Computed values

Ca2CdSb2 in #62 / r2SCAN+rVV10 / electrons per atom (filled shells, Cd 4d) 10 / band centre from the valence band top (filled shells, Cd 4d) -9.30 eV / electrons per atom (filled shells, Sb 5s) 1.8 / band centre from the valence band top (filled shells, Sb 5s) -9.23 eV / electrons per atom (filled shells, Sb 5p) 4.8 / band centre from the valence band top (filled shells, Sb 5p) -2.17 eV
Ca2Ti3O8 in #12 / r2SCAN shifted to the HSE06 gap / refractive index at 589 nm (at 6° from a) 2.03 / refractive index at 589 nm (along b) 2.17 / refractive index at 589 nm (nearly perpendicular to the ab plane) 2.17
NbFeIrGa in #216 / r2SCAN / states at the Fermi level per eV per atom of its element (Nb 4d) 0.26 / states at the Fermi level per eV per atom of its element (Fe 3d) 0.55 / states at the Fermi level per eV per atom of its element (Ir 5d) 0.25 / states at the Fermi level per eV per atom of its element (Ga 4s) 0.013 / states at the Fermi level per eV per atom of its element (Ga 4p) 0.13
BaCaMnS3 in #63 / r2SCAN+rVV10 / net magnetic moment 0.0 μB/atom
PdPt3Cu2 in P-3m1 / r2SCAN / net magnetic moment 0.1 μB/atom
C23H45N3O3 in #1 / HSE06 / calculated least direct gap 6.53 eV / calculated band gap with spin-orbit coupling 6.39 eV
Sc4Sn2C in I4/mmm / HSE06 / calculated band gap 0.0 eV
C15H15N5O3Zn in P-1 / r2SCAN+SOC / r2SCAN gap with the coupling 2.68 eV
Ba2Pd6AuB in #166 / r2SCAN / bulk modulus 92 GPa
CaPbMo2O8 in #164 / r2SCAN / electrons per atom (filled shells, Pb 6s) 1.9 / band centre from the valence band top (filled shells, Pb 6s) -5.27 eV / electrons per atom (filled shells, Pb 6p) 0.7 / band centre from the valence band top (filled shells, Pb 6p) -3.15 eV / electrons per atom (filled shells, Mo 4d) 3.4 / band centre from the valence band top (filled shells, Mo 4d) -3.70 eV
ordered Ga0.2Al0.8Sb in #44 / r2SCAN+rVV10 / elastic constant (C11) 106 GPa / elastic constant (C12) 22.9 GPa / elastic constant (C13) 42.0 GPa / elastic constant (C22) 107 GPa / elastic constant (C23) 42.1 GPa / elastic constant (C33) 87.3 GPa
C12H10Br2Te in #80 / r2SCAN+rVV10 / electron density of states mass 2.7 m_e / effective density of conduction states at 300 K 1.1e+20 per cm³ / distance to the next conduction band 0.05 eV / hole mass 2.6 m_e / hole density of states mass 2.6 m_e / effective density of valence states at 300 K 1e+20 per cm³
CaYAgTe3 in #62 / r2SCAN+rVV10 / band centre from the valence band top (filled shells, Te 5p) -2.34 eV
NH4FeBP2O8(OH) in #14 / r2SCAN+U / volume 10 Å³/atom; vs measured: volume 9.70 Å³/atom (293 K, diffraction)
CrFe2Ni9 in #123 / r2SCAN / states at the Fermi level per eV per atom of its element (Cr 3d) 2.44 / states at the Fermi level per eV per atom of its element (Fe 3d) 0.18 / states at the Fermi level per eV per atom of its element (Ni 3d) 0.64
LaRh2Sn2 in #129 / r2SCAN / formation energy -0.8 eV/atom